| crystal | symmetry | case | theory | remark | result | experimental value |
|---|---|---|---|---|---|---|
| Ag<sub>2</sub>CuLi<sub>3</sub> | No. 38 | - | r2SCAN meta-GGA | - | average volume per atom 15.2 Å3/atom | - |
| Fe3Al | Fm-3m | -1% biaxial strain in the (111) plane | r2SCAN meta-GGA | - | magnetic moment 1.85 μ_B/atom | unstrained Fe3Al (Fm-3m): saturation moment per atom = 1.3 μB |
| MoSe<sub>4</sub>Ti | No. 8 | - | optB88-vdW | - | DOS within ~0.2 eV of E<sub>F</sub> 0.605 states/eV per atom | - |
| MnB | Cmcm | -1.6% biaxial strain in the (010) plane | DFT-LDA | - | DOS within ~0.2 eV of E<sub>F</sub> 0.533 states/eV per atom; average v<sub>F</sub> 3.044 10⁵ m/s; spin polarization near E<sub>F</sub> 12.35 % | - |
| AlBiS | No. 36 | -2% biaxial strain in the (001) plane | vdW-DF | - | DOS within ~0.2 eV of E<sub>F</sub> 0.141 states/eV per atom; mean biaxial stress (tension positive) -1.712 GPa | - |
| NbC | Immm | - | DFT (PBEsol) | doubtful: the cell isn't fully relaxed | average volume per atom 11.0 Å3/atom | NbC (Fm-3m): volume = 11.16 Å³/atom (diffraction) |
| GeRhSc | No. 189 | +0.8% uniaxial strain along [11-20] | SevenNet-l3i5 (machine-learned potential) | - | elastic strain energy 0.373 meV atom⁻¹; uniaxial tensile stress (negative in compression) 0.888 GPa | - |
| Co<sub>3</sub>Ru<sub>2</sub>Si<sub>10</sub> | No. 166 | at 10 GPa | DFT-LDA | - | DOS within ~0.4 eV of E<sub>F</sub> 0.329 states/eV per atom | - |
| CH3N3O2Se | P-1 | +1.6% biaxial strain in the (010) plane | rVV10 | - | hole effective mass (harmonic mean over directions) 3.748 m_e; elastic strain energy 0.453 meV atom⁻¹; mean biaxial stress (tension positive) 0.362 GPa | - |
| In<sub>5</sub>N<sub>2</sub>Sb<sub>3</sub> | No. 44 | - | v2-sregTM | - | DOS within ~0.2 eV of E<sub>F</sub> 0.258 states/eV per atom | - |
| FeNi<sub>2</sub>Pt<sub>3</sub> | No. 1 | P1 order | PBEsol+DMFT | - | largest long-lived d-shell local moment in the paramagnetic state 2.839 μB; instantaneous d-shell moment (maximum over sites) 2.996 μB | - |
| Cl<sub>6</sub>Fr<sub>2</sub>GaK | No. 225 | - | PET-MAD-S 1.6 (machine-learned potential) | without LO-TO splitting | maximum zone-center phonon frequency (no LO-TO splitting) 292 1/cm | - |
| AsB<sub>4</sub>NP<sub>2</sub> | No. 156 | - | r2SCAN0 | - | average volume per atom 10.6 Å3/atom | - |
| gamma′-Co<sub>4</sub>N | - | - | r2SCAN+SOC | - | magnetic moment 1.35 μ_B/atom | - |
| C<sub>18</sub>H<sub>10</sub>Te<sub>4</sub> | No. 2 | at 1.5 GPa | HSE06+D3(BJ) | - | average volume per atom 11.5 Å3/atom | - |
| As<sub>2</sub>GaIn<sub>5</sub>Sb<sub>4</sub> | No. 6 | - | DFT (PBEsol) | doubtful | DOS within ~0.4 eV of E<sub>F</sub> 0.464 states/eV per atom | - |
| TaTi<sub>2</sub>W<sub>6</sub> | No. 12 | - | DFT (PBEsol) | - | formation energy per atom -0.08 eV/atom | - |
| ordered InAs<sub>0.5</sub>P<sub>0.5</sub> | No. 123 | +0.75% shear strain between [001] and [110] | rVV10 | doubtful | average v<sub>F</sub> 6.341 10⁵ m/s | - |
| Se<sub>4</sub>SiZr | No. 141 | - | TASK | - | hole effective mass (harmonic mean over directions) 0.880 m_e | - |
| V2Ni5Pd5 | Pmmm | - | r2SCAN meta-GGA | - | average volume per atom 12.7 Å3/atom | - |
| AsCa | No. 189 | - | MS-PBEl | - | average volume per atom 27.3 Å3/atom | volume = 26.39 Å³/atom (diffraction) |
| Al<sub>4</sub>Ga<sub>2</sub>P<sub>3</sub>Sb<sub>3</sub> | No. 115 | -1.2% biaxial strain in the (001) plane | TASK | - | computed energy gap 1.29 eV | - |
| alpha-SeSn | - | +1.12% shear strain between [010] and [001] | HSE06 hybrid DFT | - | computed smallest valence-to-conduction band gap at the same k-point 1.408 eV | unstrained SeSn (orthorhombic (GeS-type, Pnma)): smallest direct gap = 1.07 eV (single crystal, 20 K, photoreflectance) |
| Ga4Al2As3Sb3 | P3m1 | - | MACE-MPA-0 (machine-learned potential) | - | formation energy per atom -0.24 eV/atom | - |